1. CrVSe4 (P-6m2): r2SCAN+rVV10 energy above hull 87 meV/atom, cohesive energy 3.94 eV/atom, density 5.67 g/cm³
2. Ba₇In(BO₃)₆ (R-3): r²SCAN bulk modulus 64 GPa
3. Sr₃Pd₂Cu₂Ge₄ (Immm): r²SCAN reflectance (450 nm) 42 %, reflectance (550 nm) 52 %, reflectance (633 nm) 51 %, reflectance (650 nm) 50 %
4. La₃S₄ (I-43d): r²SCAN bulk modulus 79 GPa [observed: bulk modulus 71.3 GPa (experimental value quoted in Table 1)]
5. BaCa₂MgAg₄ (R-3m): r²SCAN resistivity times mean free path along worst axis 22.4 ×10⁻¹⁶ Ω m²
6. BaAlSi₂ (Pnma): r²SCAN states at the Fermi level per eV per atom of its element (Ba 5d) 0.19, states at the Fermi level per eV per atom of its element (Al 3p) 0.051, states at the Fermi level per eV per atom of its element (Si 3p) 0.20
7. Cs₃RbCd₂Cl₈ (P-3m1): r2SCAN+rVV10 electron mass (in the ab plane) 0.50 m_e, electron mass (along c) 0.47 m_e
8. AcAg₂ (P6/mmm): r²SCAN width of hyperbolic range 0.00 eV, mean interband ε2 from 800 to 2500 nm 39